First-principles data

| Formula | Symmetry | Case | observed | Method | Remark | Volume [Å^3/atom] |
|---|---|---|---|---|---|---|
| Bi3S3O2 | I4/mmm | at 2 GPa | Bi3S3O2 (I4/mmm) at ambient pressure: volume = 20.31 Å³/atom (diffraction) | HSE06+D3 | - | 19.9 |
| TiMnAg6 | P4/mmm | - | - | BEEF-vdW | - | 18.4 |
| BaHgIn | C2/m | - | - | r2SCAN | - | 32.1 |
| cubic BaFeO₃ | Pm-3m | uniaxial [111] strain of +2.4% | unstrained BaFeO3 (R3m): volume = 13.08 Å³/atom (293 K, diffraction) | r2SCAN | - | 12.4 |
| CsNaLiNiO2 | I-4m2 | - | - | PET-OMat-S (machine-learned potential) | - | 16.9 |
| NpB₂Ge | R-3m | - | - | LDA | - | 14.8 |
| TiSiGe | Amm2 | (010) in-plane biaxial strain of +0.75% | - | HSE06 | - | 15.1 |
| ordered Sn₀.₄Ge₀.₃Si₀.₃ | Imm2 | - | - | r2SCAN | - | 26.5 |
| ordered WMo₂Al₀.₅Ga₀.₅ | P-1 | P-1 ordering | - | r2SCAN | - | 15.2 |
| C₂₆H₁₆ | P-1 | P = 2 GPa | C26H16 (P-1) at ambient pressure: volume = 9.36 Å³/atom (123 K, diffraction) | LDA | - | 7.6 |
| MnGa₄ | Im-3m | (110) in-plane biaxial strain of +2% | - | PBEsol | not the ground state | 17.2 |
| BaAu4Bi4 | I4/m | - | - | HSEsol | - | 27.2 |